DFT results

[r2SCAN+rVV10] ZnGa2GeAs4 [I-42m]: mass density = 5.35 g/cm³, energy above the convex hull of competing phases = 2 meV/atom, cohesion energy = 3.33 eV atom⁻¹
[r2SCAN+rVV10] B2 HfCo: second-highest principal plasma energy divided by the highest = 1, flat-surface solar absorptance = 51 %, T_vis (daylight, 10 nm thick film) = 29 %
[r2SCAN meta-GGA] orthorhombic MnFeNi2B4 [Pmm2]: shear elastic modulus = 155 GPa, tensile modulus = 386 GPa
[r2SCAN+rVV10] InSnS2 [P4/mmm]: mass density = 5.33 g/cm³, energy above the convex hull of competing phases = 141 meV/atom, cohesion energy = 3.55 eV atom⁻¹, electronic density of states at the Fermi level N(EF) = 0.29 per eV per atom
[r2SCAN meta-GGA] trigonal YTiTaO6 (yttrium titanium tantalate) [P312]: magnetic moment = 0.0 μB/atom
[r2SCAN+rVV10] tetragonal Rb2AgVSe4 [P4_2/nnm]: volume = 29 Å3/atom; vs observed: Rb2AgVSe4 (Fddd): volume = 30.71 Å³/atom (diffraction)
[r2SCAN+rVV10] tetragonal AgBr2 [P4/nmm], (112) surface: E_vac − EF = 6.0 eV
[r2SCANh] orthorhombic K2Hg2Sb2Te5S [Pmn2_1]: volume = 37 Å3/atom
[DFT (PBEsol)] orthorhombic LiY2AlB8 [Amm2]: bulk modulus B0 = 174 GPa
[r2SCAN+U] NiPtO3 [R3c]: largest site-resolved magnetic moment = 1.66 Bohr magnetons, saturation magnetization = 0.00 T, energy change from FM to the most stable non-FM ordering = -19 meV per magnetic atom
[DFT (PBEsol)] LiSi7B6 [Cmce], compare: mixture: V0 (PBEsol) = 13.65 Å3/atom, formation energy calculated with the PBEsol functional = -0.069 eV atom⁻¹
[r2SCAN meta-GGA] RbWN2 [Fd-3m]: bulk modulus B0 = 123 GPa
[r2SCAN, for one domain at 0 K] tetragonal Ba2MoO5 [P4mm]: abs(d33) = 22.6 pC/N
[HSE06 hybrid DFT] orthorhombic Na2CaSiS4 [P2_12_12]: calculated electronic band gap = 4.0 eV
[HSE06 fit to orders] monoclinic Mo2Si2O7 [C2/m], transition: Néel: θCW (HSE06, fit to magnetic configurations) = -157 K
[r2SCAN meta-GGA] monoclinic HfZrCu [C2/m], (010) surface: γ_surf = 2.1 J/m²